r²SCAN gives Mg₃RuO₆ [R3̄] a net magnetic moment μ of 0.20 μB per atom.
r2SCAN+D4 gives HfTa₂Te₆ [C2/m] an interlayer slip barrier per unit area of 2.53 meV/Å^2 and a sliding energy barrier (higher value if there are two interlayer gaps) of 2.53 meV/Å^2.
HSE gives TlBa₃I₇ [Cmcm] a calculated direct band gap of 4.26 eV and a calculated band gap in the presence of spin-orbit coupling of 3.83 eV.
r2SCAN+rVV10 predicts that Sr₃RhZn₃ [C2/m] has a net magnetic moment μ of 0.00 μB per atom.
r²SCAN predicts that Nd₂Si₂O₇ [P2₁/c] has a static k value of 12.4.
r²SCAN predicts that Pr2Pt3 [Cmce] (remark: 4f levels left out) has a calculated energy band gap of 0.00 eV.
r2SCAN+rVV10 predicts that NiCu₂Zn₅ [P4/mmm] has an average volume per atom of 12.3 Å3/atom.
r2SCAN+rVV10 predicts that CoScTe [F4̄3m] has a shear modulus G of 76 GPa and a Young's modulus E of 190 GPa.
r²SCAN predicts that a (001)-oriented surface of Ni₁₅ZnGe₄ [P4/mmm] has a surface energy of 2.19 J m-2.
r²SCAN predicts that MnCo₅Ga₂ [P4/mmm] has an average volume per atom of 11.6 Å3/atom.
Experiment gives CsSb2S4 (P-1) a band gap of 2.05 eV (experimental gap quoted from McCarthy and Kanatzidis). HSE gives CsSb₂S₄ [P1̄] a calculated energy band gap of 1.93 eV.
HSEsol gives MgCd7In16Br32 [C2/m] a formation energy per atom of -0.84 eV per atom.
G0W0 from r2SCAN gives Li2CdSiS4 [Pmn21] (start: r²SCAN) an offset of the smallest direct gap above the band gap in G0W0 starting from r2SCAN of 0.05 eV.
r²SCAN predicts that TiTa₆₃N₆₄ [Fm3̄m] has a theoretical density of 14.93 g/cm3, a ΔE vs. competing phases of 361 meV atom⁻¹, a cohesive energy Ec of 7.35 eV per atom and a N(EF) of 0.28 per eV per atom.
r²SCAN gives a (100)-oriented surface of ordered Ga₀.₂₅Al₀.₇₅ [Pm3̄m] a surface energy of 0.87 J m-2.
r2SCAN+rVV10 predicts that Mg2Al2Se4S [P-3m1] has a formation energy per atom of -1.25 eV per atom.
r²SCAN predicts that a dilute Mn solute in C40 TaSi2 [P6422] has a Mn solution enthalpy of 0.21 eV, an enthalpy of solution of Mn at saturation of 0.92 eV and a ΔV per Mn atom of -4.7 Å3.
r2SCANh gives Al₃₂Ge₁₅CS₁₆ [P4̄] a calculated band gap in the presence of spin-orbit coupling of 1.81 eV, a theoretical density of 3.02 g/cm3 and a ΔE vs. competing phases of 53 meV atom⁻¹.
r2SCAN+rVV10 gives MnRhBi3 [Cmmm] a shear modulus G of 13 GPa and a Young's modulus E of 35 GPa.
HSE predicts that KTlCO3 [C2/m] has a calculated direct band gap of 3.69 eV.
r²SCAN predicts that Ta₂Nb₄C₅ [C2/m] has a theoretical density of 9.86 g/cm3, a ΔE vs. competing phases of -8 meV atom⁻¹, a cohesive energy Ec of 7.96 eV per atom and a N(EF) of 0.35 per eV per atom.
HSE06 with spin-orbit coupling where it matters, averaged at 300 K, over all directions gives Ag2MgSiSe4 [Pc] (carriers: holes) an average hole effective mass (HSE06) of 1.43 m0.
the study of adsorption in HSE06 (starting from r2SCAN's structures) predicts that a (001)-oriented surface of B19 MoRh [Pmma] has a HSE06 adsorption energy of CO of -1.547 eV.
When LiAlO2 (P41212) is measured, the volume is 10.43 Å³/atom (345 K, diffraction). HSE gives α-LiAlO2 [R-3m] an average volume per atom of 8.0 Å3/atom.